formula & symmetry & case & theory & remark & result & measured \\
\hline
Ge$_4$Si$_5$C$_3$ & Cm & at 4 GPa & MS2 & - & DOS within ~0.4 eV of E$_F$ 0.259 states/eV per atom & - \\
Co$_4$WTa$_5$ & P4/mmm & - & HSE & - & incompressibility 243 GPa & - \\
As$_2$Se$_3$ & C2/m & - & HSE06+D3 & - & calculated minimum direct energy gap 1.139 eV & As2Se3 (phase not stated): smallest direct gap = 2.2 eV (single crystal, optical absorption and photoconduction) \\
SrPdSn3 & I4mm & - & r²SCAN & - & heat of formation -0.60 eV atom⁻¹ & - \\
Hf2S3 & C2/m & - & HSE & - & heat of formation -1.70 eV atom⁻¹ & - \\
ZnCd3Te4 & Pm-3m & - & HSE & - & heat of formation -0.34 eV atom⁻¹ & - \\
Ce3FeSn & Pm-3m & - & GGA-PBEsol & - & heat of formation -0.33 eV atom⁻¹ & - \\
triclinic CaGe$_2$O$_5$ & - & -1.5% biaxial strain in the (001) plane & HSE & - & unit-cell parameter a 5.374 Å; b-axis length 5.438 Å; lattice parameter c 6.920 Å; ρ$_{calc}$ 4.919 g/cm^3; average distance from each atom to its closest neighbor 1.828 Å; minimum first-shell distance around O 1.738 Å & CaGe2O5 (P-1): c = 6.862 Å (powder X-ray diffraction, on the paper's own axes); unstrained CaGe2O5 (phase not stated): density = 4.86 g/cm³ \\
ordered WS$_{1.5}$Se$_{0.5}$ & R3m & R3m order with 15% unlike pairs & HSE06+D3(BJ) & doubtful: it includes the strain energy of another functional's geometry & E − E(R3m order, 20% unlike pairs) 0.807 meV/atom & - \\
Co$_3$Al & Pm$\bar{3}$m & +3% biaxial strain in the (001) plane & GGA-PBEsol & - & magnetic moment per atom 0.94 μB/atom & - \\
Rh5CoAl6 & Cmmm & - & SevenNet-l3i5 (machine-learned potential) & - & frequency of the lowest Γ-point optical mode (negative values denote imaginary frequencies) 93.49 cm-1 & - \\
SnZrSi$_2$O$_8$ & I$\bar{4}$ & +3% biaxial strain in the (001) plane, other dimensions held & mBJ & doubtful & directionally averaged hole effective mass (harmonic mean) 2.157 m_e & - \\
Al$_3$Fe$_2$ & P$\bar{3}$m1 & on the lattice of Fe2Ga3 & DFT-LDA & - & magnetic moment per atom 0.48 μB/atom & - \\
Pd$_6$RhMn & P4/mmm & - & SevenNet-l3i5 (machine-learned potential) & - & incompressibility 159 GPa & - \\
Ga$_2$CaSb & P4/mmm & - & r²SCAN & - & ρ$_{calc}$ 5.449 g/cm^3; Ga-site bond length averaged over the 12 nearest neighbours 3.190 Å & - \\
NbS & P$\bar{6}$m2 & - & GGA-PBEsol & - & DOS within ~0.2 eV of E$_F$ 0.603 states/eV per atom; Fermi velocity averaged over the Fermi surface 5.784 10⁵ m/s & - \\
AlCuIr$_2$ & P4/mmm & - & r²SCAN & - & elastic-constant Debye temperature T$_D$ 383.6 K & - \\
In$_2$Lu$_6$O & Fm$\bar{3}$m & -1% biaxial strain in the (001) plane & r²SCAN & - & ρ$_{calc}$ 10.44 g/cm^3; average distance from each atom to its closest neighbor 2.552 Å; minimum first-shell distance around In 3.294 Å; d$_{max}$ from In to its first coordination shell 3.326 Å; perpendicular strain ε$_⊥$ along the (001) normal 0.908 % & - \\
Ga$_4$Ca$_5$Ge & P4/mmm & - & PET-OMat-S (machine-learned potential) & doubtful: it relaxed to a cell whose proportions differ from the given one's by over 8% & VRH shear modulus G 25.23 GPa; Young's modulus (Voigt–Reuss–Hill average) 61.87 GPa; elastic constant C$_{11}$ 55.08 GPa; elastic constant C$_{12}$ 23.54 GPa; elastic constant C$_{13}$ 30.94 GPa; elastic constant C$_{33}$ 59.81 GPa & - \\
Sc$_2$S$_3$ & Fddd & at 0.5 GPa & r²SCAN & - & average volume per atom 21.2 Å^3/atom & - \\
SnAu$_{14}$Mn & P4/mmm & - & MACE-MPA-0 (machine-learned potential) & - & heat of formation -0.02 eV atom⁻¹ & - \\
NiBiO$_3$ & R3c & -1% uniaxial strain along [0001] & PET-OMAD-S (machine-learned potential) & - & strain energy 0.497 meV/atom; uniaxial stress (tension positive) -1.386 GPa & - \\
MgZn4SSe4 & I-4m2 & - & GGA-PBEsol & - & ρ$_{calc}$ 4.690 g/cm^3; average distance from each atom to its closest neighbor 2.425 Å; unit-cell parameter a 3.982 Å; lattice parameter c 28.31 Å; Mg-site bond length averaged over the 4 nearest neighbours 2.544 Å & - \\
Cu$_6$AgNi & Pmm2 & - & GGA-PBEsol & - & average volume per atom 11.9 Å^3/atom & - \\